Relaxed structures from a DFT study of interstitial Ta in Sb2Te3 (R-3m)

They can include metastable forms and reference structures, such as a clean host or a free molecule. Learned potentials proposed many of the starting structures, and made any amorphous part.

A periodic cell (Sb20TaTe30, charge +5), relaxed in r2SCAN+rVV10:
51
Lattice="10.7161 -3.7122 0 -4.2864 2.4748 -10.3073 0 14.8487 0" pbc="T T T"
Te -4.242 9.953 -10.223
Sb 2.108 1.191 -8.352
Sb -2.034 8.684 -8.359
Sb 6.43 1.256 -8.344
Sb 0.062 4.891 -8.25
Sb 4.306 4.901 -8.34
Sb 0.034 12.376 -8.337
Sb 4.296 12.473 -8.33
Sb -2.163 16.139 -8.27
Sb 2.236 8.696 -8.211
Sb 6.478 8.765 -8.241
Te 4.285 0.061 -6.651
Te 6.426 3.736 -6.702
Te -2.146 3.765 -6.652
Te 0.04 7.421 -6.667
Te 2.151 3.713 -6.627
Te 4.337 7.431 -6.626
Te -2.093 11.189 -6.642
Te 2.15 11.207 -6.635
Te 6.416 11.244 -6.571
Te -0.006 14.894 -6.648
Te 0.032 2.407 -3.77
Te 8.57 2.593 -3.8
Te 2.164 6.209 -3.796
Te 0.1 9.886 -3.764
Te 6.47 -1.213 -3.748
Te 4.349 2.489 -3.734
Te 6.458 6.235 -3.727
Te 4.361 9.932 -3.749
Te 8.644 9.896 -3.749
Te 2.181 13.593 -3.748
Ta -0.008 7.396 -2.612
Sb 8.555 -2.513 -2.054
Sb 2.204 1.169 -2.099
Sb 6.49 8.764 -2.061
Sb 4.334 12.456 -2.058
Sb 6.387 1.208 -1.972
Sb 4.323 4.917 -1.982
Sb 0.026 12.455 -1.94
Sb 0.078 4.533 -1.838
Sb 8.296 5.223 -1.805
Sb 2.503 8.874 -1.77
Te 0.033 0.024 -0.068
Te 4.303 0.03 -0.087
Te 8.582 0.012 -0.07
Te 2.192 3.717 -0.077
Te 6.416 3.747 -0.093
Te 4.365 7.444 -0.018
Te 8.605 7.504 -0.023
Te 2.195 11.201 -0.037
Te 6.466 11.178 -0.049

A periodic cell (Sb38TaTe57, charge +4, net moment 1 μB), relaxed in r2SCAN+rVV10:
96
Lattice="-4.2864 9.8991 -10.3073 -15.0026 3.7122 0 -4.2864 12.3739 10.3073" pbc="T T T"
Sb -12.849 12.382 -8.369
Sb -17.18 12.425 -8.344
Sb -8.5 12.446 -8.323
Te -12.853 14.834 -6.685
Te -17.138 14.861 -6.658
Te -8.565 14.863 -6.65
Te -4.287 7.435 -6.643
Te -15.011 11.213 -6.619
Te -10.693 11.208 -6.593
Te -6.398 11.161 -6.638
Te -17.154 17.274 -3.798
Te -4.305 9.903 -3.667
Te -14.991 13.608 -3.661
Te -6.434 13.614 -3.659
Te -12.841 17.321 -3.66
Te -8.573 17.313 -3.657
Te -10.691 6.172 -3.621
Te -6.446 6.198 -3.644
Te -17.148 9.926 -3.642
Te -12.862 9.924 -3.627
Te -8.575 9.907 -3.642
Te -10.719 13.617 -3.642
Sb -17.133 19.818 -2.375
Sb -12.799 4.979 -1.951
Sb -4.277 4.969 -1.975
Sb -14.95 8.696 -1.954
Sb -10.678 8.68 -1.953
Sb -6.425 8.668 -1.962
Sb -17.141 12.357 -2
Sb -12.827 12.402 -1.952
Sb -8.56 12.389 -1.963
Sb -19.282 16.068 -2.021
Sb -15.008 16.072 -2.034
Sb -6.44 16.115 -2.015
Sb -12.851 19.802 -2.013
Sb -8.575 19.822 -2.008
Sb -8.537 4.952 -1.932
Sb -10.708 16.092 -1.949
Te -15.023 18.605 -0.054
Te -10.712 3.681 -0.009
Te -6.415 3.682 -0.007
Te -2.161 3.708 0.004
Te -12.864 7.426 -0.006
Te -8.567 7.423 -0.002
Te -4.278 7.437 -0.002
Te -10.71 11.147 -0.001
Te -15.007 11.151 0.004
Te -6.403 11.164 -0.01
Te -17.138 14.87 0.015
Te -12.885 14.883 -0.013
Te -8.55 14.869 -0.005
Te -19.247 18.585 0
Te -10.73 18.579 -0.007
Te -17.122 22.229 -0.048
Te -21.425 22.277 0.008
Te -12.898 22.25 0.042
Te -8.587 22.258 0.016
Ta -17.133 19.8 1.365
Sb -6.434 6.166 1.944
Sb -8.592 9.887 1.937
Sb -10.74 13.607 1.927
Sb -6.468 13.593 1.933
Sb -12.867 17.324 1.928
Sb -14.993 6.202 1.975
Sb -10.715 6.182 1.956
Sb -4.343 9.828 1.966
Sb -17.14 9.904 1.968
Sb -12.86 9.882 1.96
Sb -14.988 13.534 1.975
Sb -8.658 17.323 1.962
Sb -10.633 21.063 1.988
Sb -17.14 16.955 2.1
Sb -19.604 21.208 2.094
Sb -14.679 21.233 2.116
Te -6.441 8.639 3.635
Te -10.692 8.658 3.625
Te -17.151 12.353 3.647
Te -12.831 12.364 3.641
Te -8.577 12.384 3.61
Te -10.749 16.095 3.628
Te -14.992 8.665 3.653
Te -19.338 16.037 3.702
Te -14.932 16.028 3.696
Te -6.515 16.079 3.711
Te -12.804 19.788 3.707
Te -17.205 19.768 3.966
Te -15.066 11.17 6.514
Te -10.654 11.169 6.507
Te -6.391 11.15 6.623
Te -8.536 14.879 6.627
Te -17.143 14.872 6.654
Te -12.853 14.862 6.652
Te -19.308 18.566 6.671
Sb -15.019 13.628 8.286
Sb -10.692 13.627 8.301
Sb -6.384 13.667 8.322

A periodic cell (Sb20TaTe30, charge +4, net moment 1 μB), relaxed in r2SCAN+rVV10 with forces of up to 0.15 eV/Å left:
51
Lattice="10.7161 -3.7122 0 -4.2864 2.4748 -10.3073 0 14.8487 0" pbc="T T T"
Te -2.187 13.616 -10.27
Te 6.416 6.153 -10.206
Te 0.036 9.858 -10.237
Sb 2.169 8.62 -8.634
Sb 2.124 1.132 -8.386
Sb 6.416 1.283 -8.354
Sb -2.259 8.732 -8.356
Sb -0.138 12.437 -8.416
Sb 4.347 12.429 -8.44
Sb 0.007 4.819 -8.315
Sb 4.22 4.849 -8.314
Sb 6.452 8.77 -8.263
Sb -2.161 16.117 -8.307
Te 4.284 -0.019 -6.684
Te 2.113 3.6 -6.67
Te -0.056 14.873 -6.659
Te -2.149 3.72 -6.645
Te 6.388 3.707 -6.634
Te -2.187 11.162 -6.622
Te 6.368 11.207 -6.612
Te -0.068 7.377 -6.473
Te 4.351 7.358 -6.47
Te 2.083 11.393 -6.546
Ta 2.135 8.849 -5.733
Te 4.152 9.761 -3.752
Te 6.39 -1.285 -3.722
Te 8.565 2.398 -3.678
Te -0.016 2.499 -3.666
Te 4.281 2.479 -3.699
Te 6.506 6.092 -3.714
Te 0.219 9.778 -3.697
Te 8.585 9.856 -3.74
Te 2.134 13.681 -3.673
Te 2.14 6.193 -3.646
Sb -0.002 12.477 -2.067
Sb 8.522 -2.485 -2.038
Sb 6.378 1.209 -2.041
Sb 2.124 1.35 -1.967
Sb 8.503 4.824 -2.028
Sb 4.292 4.947 -2.028
Sb 6.495 8.578 -2.011
Sb 4.22 12.41 -2.022
Sb -0.056 4.923 -1.899
Sb 2.126 8.609 -1.825
Te 6.454 3.637 -0.076
Te 6.385 11.095 -0.064
Te -0.009 14.845 -0.051
Te 4.264 -0.026 -0.022
Te 8.547 -0.012 -0.013
Te 2.17 3.719 -0.001
Te 8.582 7.43 -0.042

A periodic cell (Sb20TaTe30, charge +5), relaxed in HSE06 with forces of up to 0.17 eV/Å left:
51
Lattice="10.7161 -3.7122 0 -4.2864 2.4748 -10.3073 0 14.8487 0" pbc="T T T"
Te 4.304 2.431 -10.29
Te -4.255 2.473 -10.293
Te 0.03 2.476 -10.306
Te 0.006 9.902 -10.277
Te -2.095 13.601 -10.274
Te 2.172 13.608 -10.287
Ta 4.247 7.379 -9.316
Sb 6.473 1.141 -8.325
Sb 2.157 1.163 -8.336
Sb 4.339 4.545 -8.326
Sb -0.004 4.875 -8.292
Sb -2.152 8.641 -8.282
Sb 1.836 8.879 -8.273
Sb 4.328 12.426 -8.315
Sb 0.058 12.453 -8.333
Sb -2.075 16.114 -8.319
Sb 6.76 8.829 -8.247
Te 4.301 0.006 -6.631
Te -2.146 3.713 -6.598
Te 2.154 3.686 -6.642
Te 6.439 3.676 -6.604
Te -0.047 7.435 -6.614
Te 4.311 7.431 -6.645
Te -2.076 11.144 -6.599
Te 2.149 11.193 -6.603
Te 6.48 11.18 -6.629
Te 0.029 14.879 -6.636
Te 8.578 2.424 -3.77
Te 6.47 -1.285 -3.695
Te 0.048 2.442 -3.674
Te 4.302 2.446 -3.664
Te 2.128 6.16 -3.694
Te 6.426 6.219 -3.73
Te 0.038 9.924 -3.71
Te 4.329 9.913 -3.689
Te 8.636 9.883 -3.664
Te 2.209 13.6 -3.68
Sb 8.555 4.934 -2.275
Sb 2.137 8.712 -2.066
Sb 8.618 -2.546 -2.03
Sb 6.43 1.196 -2.047
Sb 0.019 4.876 -2.016
Sb 4.208 4.948 -2.038
Sb 6.397 8.681 -2.007
Sb 0.071 12.441 -1.993
Sb 4.342 12.433 -2.014
Sb 2.18 1.254 -1.949
Te 2.158 3.717 -0.04
Te 6.357 3.674 -0.03
Te 0.072 7.406 -0.04
Te 8.617 7.457 -0.007

A periodic cell (Sb20TaTe30, charge +4, net moment 1 μB), relaxed in HSE06:
51
Lattice="10.7161 -3.7122 0 -4.2864 2.4748 -10.3073 0 14.8487 0" pbc="T T T"
Te -4.258 2.482 -10.288
Te 4.302 2.466 -10.273
Te 0.009 9.885 -10.273
Te 2.176 13.613 -10.291
Ta 4.245 7.339 -9.237
Sb 6.475 1.143 -8.322
Sb 2.159 1.165 -8.346
Sb 4.319 4.569 -8.304
Sb 0.001 4.893 -8.333
Sb -2.172 8.638 -8.305
Sb 1.839 8.843 -8.269
Sb 6.733 8.825 -8.287
Sb 0.041 12.442 -8.331
Sb 4.315 12.399 -8.326
Sb -2.073 16.121 -8.331
Te 4.298 -0.002 -6.638
Te -2.147 3.713 -6.602
Te 2.143 3.688 -6.649
Te 6.422 3.686 -6.61
Te -0.049 7.438 -6.608
Te 4.402 7.507 -6.577
Te -2.095 11.149 -6.624
Te 2.132 11.168 -6.609
Te 6.478 11.171 -6.649
Te 0.027 14.875 -6.641
Te 8.586 2.447 -3.769
Te 6.489 -1.281 -3.711
Te 0.058 2.438 -3.671
Te 4.308 2.44 -3.683
Te 2.13 6.166 -3.714
Te 6.439 6.211 -3.706
Te 0.031 9.937 -3.692
Te 4.321 9.916 -3.671
Te 2.188 13.589 -3.654
Te 8.632 9.887 -3.634
Sb 8.564 4.939 -2.237
Sb 6.434 1.203 -2.078
Sb 2.136 8.694 -2.069
Sb 8.602 -2.528 -2.034
Sb 2.178 1.246 -1.951
Sb 0.039 4.899 -2.039
Sb 4.24 4.925 -2.047
Sb 6.414 8.669 -1.964
Sb 0.054 12.413 -1.952
Sb 4.336 12.409 -2.024
Te 6.341 3.669 -0.074
Te 4.33 0.01 -0.002
Te 2.154 3.719 -0.043
Te 0.087 7.401 -0.038
Te 8.585 7.461 -0.004
Te 2.224 11.144 -0.013

A periodic cell (Sb20TaTe30, charge +5), relaxed in DD-RSH-CAM:
51
Lattice="10.7161 -3.7122 0 -4.2864 2.4748 -10.3073 0 14.8487 0" pbc="T T T"
Te 4.299 2.423 -10.295
Te -4.254 2.47 -10.295
Te -0.003 9.904 -10.282
Te -2.091 13.607 -10.281
Te 2.174 13.607 -10.289
Ta 4.245 7.379 -9.31
Sb 6.472 1.15 -8.315
Sb 2.158 1.17 -8.326
Sb 4.345 4.559 -8.312
Sb -0.008 4.88 -8.278
Sb -2.147 8.641 -8.272
Sb 1.846 8.878 -8.259
Sb 0.054 12.447 -8.325
Sb 4.327 12.425 -8.304
Sb -2.08 16.113 -8.309
Sb 6.747 8.822 -8.239
Te 4.299 0.011 -6.606
Te -2.149 3.715 -6.568
Te 2.149 3.691 -6.617
Te 6.447 3.678 -6.578
Te -0.046 7.431 -6.585
Te 4.305 7.433 -6.627
Te -2.075 11.141 -6.572
Te 2.15 11.204 -6.569
Te 6.473 11.182 -6.605
Te 0.025 14.879 -6.612
Te 8.586 2.41 -3.799
Te 6.475 -1.287 -3.719
Te 0.053 2.442 -3.697
Te 4.306 2.444 -3.686
Te 2.129 6.16 -3.722
Te 6.418 6.218 -3.75
Te 0.038 9.927 -3.729
Te 4.331 9.912 -3.714
Te 8.638 9.876 -3.687
Te 2.213 13.599 -3.705
Sb 8.556 4.93 -2.279
Sb 6.434 1.195 -2.058
Sb 2.139 8.71 -2.075
Sb 8.618 -2.544 -2.04
Sb 2.179 1.253 -1.959
Sb 0.02 4.877 -2.025
Sb 4.207 4.949 -2.049
Sb 6.397 8.679 -2.019
Sb 0.07 12.434 -2.002
Sb 4.341 12.427 -2.024
Te 4.319 0.003 -0.002
Te 2.16 3.72 -0.043
Te 6.346 3.669 -0.033
Te 0.081 7.4 -0.048
Te 8.616 7.47 -0.012

A periodic cell (Sb20TaTe30, charge +4, net moment 1 μB), relaxed in DD-RSH-CAM:
51
Lattice="10.7161 -3.7122 0 -4.2864 2.4748 -10.3073 0 14.8487 0" pbc="T T T"
Te -4.256 2.48 -10.289
Te 4.3 2.455 -10.28
Te 0.005 9.887 -10.276
Te 2.175 13.613 -10.293
Ta 4.247 7.344 -9.231
Sb 2.16 1.174 -8.337
Sb 6.473 1.152 -8.314
Sb 4.323 4.58 -8.292
Sb -0.002 4.898 -8.322
Sb -2.166 8.637 -8.294
Sb 1.848 8.839 -8.252
Sb 6.724 8.821 -8.277
Sb 0.039 12.438 -8.324
Sb 4.314 12.402 -8.317
Sb -2.077 16.121 -8.322
Te 4.295 0.003 -6.604
Te -2.149 3.719 -6.567
Te 2.138 3.691 -6.613
Te 6.432 3.686 -6.572
Te -0.051 7.431 -6.568
Te 4.393 7.501 -6.56
Te -2.091 11.144 -6.589
Te 2.134 11.179 -6.572
Te 6.472 11.176 -6.617
Te 0.026 14.875 -6.613
Te 8.588 2.438 -3.814
Te 2.127 6.161 -3.753
Te 6.491 -1.285 -3.746
Te 0.061 2.435 -3.703
Te 4.308 2.439 -3.712
Te 6.435 6.212 -3.74
Te 0.029 9.941 -3.723
Te 4.321 9.917 -3.706
Te 8.632 9.881 -3.668
Te 2.193 13.589 -3.689
Sb 8.563 4.933 -2.24
Sb 6.439 1.202 -2.086
Sb 4.242 4.929 -2.055
Sb 2.139 8.692 -2.077
Sb 8.603 -2.527 -2.037
Sb 2.177 1.243 -1.958
Sb 0.033 4.899 -2.049
Sb 6.414 8.668 -1.974
Sb 0.054 12.413 -1.96
Sb 4.337 12.406 -2.029
Te 6.339 3.67 -0.074
Te 4.332 0.011 -0.003
Te 2.154 3.719 -0.045
Te 0.091 7.397 -0.041
Te 8.585 7.468 -0.005
Te 2.225 11.145 -0.017
